First-principles data

Within WC, BaNi2As2 [C2/m] (+0.8% biaxial strain in the (001) plane) is found to have an average DOS within approximately ±0.2 eV of the Fermi level of 0.698 states/eV per atom.

In the lab, unstrained Cs2LiYCl6 (Fm-3m) shows a volume of 28.82 Å³/atom (diffraction). Within DFT-PBEsol, elpasolite Cs2LiYCl6 [Fm-3m] (+2% uniaxial strain along [110]) is found to have an average volume per atom of 28.1 Å3/atom.